Benchmark for MgIr3Si7 (R-3c)

Volume. Calculations give 14.79 Å³/atom with DFT-r2SCAN. Measurements give 14.82 Å³/atom (294 K, diffraction).